Within r2SCAN, Co3GeO4 (space group I-42m) is found to have a volume of 11.5 Å³ per atom.
Within HSE06, Cu5Ir (space group P4/mmm) is found to have a volume of 12.4 Å³ per atom.
Co4Ga3Ge (space group R-3m) (on the lattice of Co4Ga3Sn) was studied in MACE-MPA-0 (machine-learned potential), where its bulk modulus equals 108 GPa.
CsCl-type NpAs (space group Pm-3m) was studied in HSE06, where its volume equals 23.3 Å³ per atom. When NpAs (Fm-3m) is measured, the volume is 24.67 Å³/atom (diffraction).
LiPbRhTi (space group F-43m) was studied in optB88-vdW, where its formation energy equals -0.33 eV per atom.
Within r2SCAN+rVV10, As3Ga7P2Sb2 (space group Cm) (at 2 GPa) is found to have a volume of 22.8 Å³ per atom.
Within SG4, Pd2SbTe3 (space group P-3m1) is found to have a density of states within about 0.4 eV of the Fermi level of 0.461 states/eV per atom.
HLuSe (space group P-6m2) was studied in HSE06, where its calculated smallest direct gap equals 2.752 eV and its median energy of the optical transitions equals 6.350 eV.
La7O12Y (space group Pm) (at 12 GPa) was studied in r2SCAN, where its onset of strong absorption (10 per μm) equals 4.532 eV, its reflectance at 589 nm equals 14.93 %, its refractive index at 589 nm equals 2.259, its extinction coefficient at 589 nm equals 0.000, its refractive index at 193 nm equals 2.735 and its extinction coefficient at 193 nm equals 0.997.
AsBa2In3Sb2Sr (space group Amm2) (on the lattice of Na3Ba2SrAsSb2) was studied in HSE06, where its calculated band gap equals 0.00 eV.
Mn6GaSn (space group P4/mmm) was studied in PBEsol (remark: not the ground state; doubtful), where its shear modulus (Hill average) equals 72.76 GPa, its Young's modulus (Hill average) equals 186.2 GPa, its elastic constant C11 equals 191.3 GPa, its elastic constant C12 equals 112.2 GPa, its elastic constant C13 equals 119.2 GPa and its elastic constant C33 equals 184.8 GPa.
HfPtS4 (space group P1) (at 3 GPa) was studied in r2SCAN+rVV10, where its hole mass (harmonic mean over directions) equals 0.901 m_e.
Ca3MgZn2N2Sb2 (space group Pm) (on the lattice of Ca3MgZn2N2As2) was studied in r2SCAN, where its mean distance to the nearest neighbour equals 2.190 Å and its mean distance from the Sb site to its 2 nearest neighbours equals 2.515 Å.
Within HSE06+D3, TiSHI (space group R3m) is found to have a density of 5.050 g/cm³, a mean distance to the nearest neighbour of 2.290 Å, a lattice constant a of 3.427 Å, a lattice constant c of 20.16 Å and a mean distance from the I site to its 6 nearest neighbours of 2.786 Å.
Within MACE-MPA-0 (machine-learned potential), KNdO2 (space group R-3m) (+1.5% biaxial strain in the (10-10) plane) is found to have a volume of 18.8 Å³ per atom.
Within SevenNet-0 (machine-learned potential), CdF6Os (space group R-3) is found to have a volume of 15.4 Å³ per atom.
Within PBEsol, Mg5PbSe6 (space group C2/m) is found to have a density of 5.112 g/cm³, a mean distance to the nearest neighbour of 2.704 Å, a lattice constant a of 6.836 Å, a lattice constant b of 11.85 Å, a lattice constant c of 6.829 Å and a β of the conventional cell of 109.5 °.
Bi2CN2O2 (space group P-3m1) was studied in PBEsol (remark: without LO-TO splitting), where its highest zone-center phonon equals 2052 cm⁻¹.
Within HSE06, Na3BrI2 (space group Imm2) is found to have a calculated band gap of 4.68 eV.
CaNiO2 (space group P4/mmm) was studied in PBEsol+SOC (remark: doubtful), where its largest spin moment on one atom equals 0.376 μB.
AsBeNa (space group P4/nmm) was studied in PBEsol (remark: without LO-TO splitting), where its highest zone-center phonon equals 534 cm⁻¹.
Within r2SCAN, Cl6CsMnSc (space group P312) is found to have a largest spin moment on one atom of 4.528 μB.
Within r2SCAN, PbSeTeZn (space group P3m1) is found to have a volume of 33.4 Å³ per atom.
Cr3Pd (space group Pm-3n) was studied in SCAN+rVV10, where its volume equals 12.0 Å³ per atom.
Within LDA, anticotunnite magnesium germanide (+0.8% biaxial strain in the (001) plane) is found to have a volume of 19.7 Å³ per atom.
Within PBEsol, MgPbSn2Te4 (space group P2/m) is found to have a volume of 30.5 Å³ per atom.
Within r2SCAN, Cu2Fe (space group P21/m) (+1.5% shear strain between [100] and [010]) (remark: not the ground state) is found to have a calculated band gap of 0.00 eV.
Within rev-vdW-DF2, tungsten disilicide (space group Pnma) (+0.8% biaxial strain in the (001) plane) is found to have a density of states within about 0.4 eV of the Fermi level of 0.104 states/eV per atom.
Within mBJ, B7N4P3 (space group I-4m2) is found to have a calculated band gap of 1.56 eV.
Lu2NbO8Ta (space group P2) (on the lattice of Gd2TaNbO8) was studied in PBEsol, where its mean distance to the nearest neighbour equals 1.986 Å and its mean distance from the Lu site to its 8 nearest neighbours equals 2.378 Å.
Al3Ga5Se5Te3 (space group P3m1) was studied in MACE-MPA-0+D3(BJ) (machine-learned potential), where its formation energy equals -0.49 eV per atom.
Within PBEsol+DMFT, Br4HgTi2 (space group C2/m) is found to have a largest lasting moment of a d shell in the paramagnet of 0.267 μB and a largest instantaneous moment of a d shell of 1.611 μB.